DFT results

## Rb2PdI5 [P4/mmm, #123]
HSE results
calculated minimum direct energy gap: 0.50 eV

## LuSI [Pmmn, #59]
r²SCAN+rVV10 results
heat of formation: -2.00 eV per atom

## MoNTe [P4/nmm, #129]
r²SCAN+rVV10 results
heat of formation: -0.19 eV per atom

## AgSn2As2 [R-3m, #166]
r²SCAN results
average volume per atom: 24.6 A^3/atom

## Li6ZnON2 [R-3m, #166]
HSE results
heat of formation: -0.81 eV per atom

## Gd2Si2B3 [Immm]
GGA-PBE results
heat of formation: -0.57 eV per atom

## TlF3 (thallium(III) fluoride) [R-3c, #167]
r²SCAN+rVV10 results
bulk modulus B: 36 GPa

## CoNiGe [P63/mmc], double counting: fixed, kelvin: 600
PBEsol+DMFT at 600 K with a fixed double counting, paramagnetic results
paramagnetic DMFT band gap: 0.0 eV
m*/m_band (DMFT): 1.7
Sommerfeld coefficient γ per formula unit from DMFT: 12.5 mJ/(mol K²)
max. long-lived local moment mz (DMFT, PM phase): 0.4 μ_B
largest DMFT instantaneous local moment m_inst along the spin quantisation axis: 1.48 μ_B

## N2H8S2O5 [P1, #1], spin polarisation off
r²SCAN+D4 results
average volume per atom: 9.6 A^3/atom
lab value: N2H8S2O5 (Pnma): volume = 9.61 Å³/atom (diffraction)

## Lu4IrBi2 [I4/mcm, #140]
r²SCAN results
remark: the magnetic order is undecided
maximum on-site magnetic moment: 0.06 μ_B
spontaneous magnetization: 0.04 T
magnitude of the spin polarization at the Fermi level: 27 %
magnetic energy difference ΔE = E_other − EFM (lowest-energy other order): 2 meV per magnetic atom

## KV3O6 [C2/c, #15]
r²SCAN+U results
crystal density: 3.36 g/cc
energy relative to the most stable decomposition products: 70 meV per atom

## ZnV2O6 (zinc metavanadate) [C2, #5]
PBEsol, harmonic results
softest optical mode frequency at q = 0 in GGA-PBEsol (negative if unstable): 33 1/cm
PBEsol maximum zone-center phonon frequency without the nonanalytic term: 991 1/cm
lowest phonon frequency at cell-doubling q-points (PBEsol, negative if imaginary): 8 1/cm
maximum phonon frequency (PBEsol): 1021 1/cm
lab value: ZnV2O6 (C2/m): highest zone-centre phonon = 914 cm⁻¹ (powder, Raman)

## BaSb2O6 (barium antimonate) [P-31m, #162]
r²SCAN+rVV10 results
shear modulus: 44 GPa
E: 116 GPa

## CeAl2PuO6 [I-42m, #121]
r²SCAN+U results
magnetic moment: 0.60 μB/atom

## TaO2F (tantalum dioxyfluoride) [P21/c, #14]
HSE results
calculated band gap Eg: 4.84 eV
lab value: TaO2F (Pm-3m): optical gap = 4.1 eV (powder, diffuse reflectance)

## Mn2Co3NiSi2 [P42/mcm, #132]
r²SCAN results
calculated band gap Eg: 0.00 eV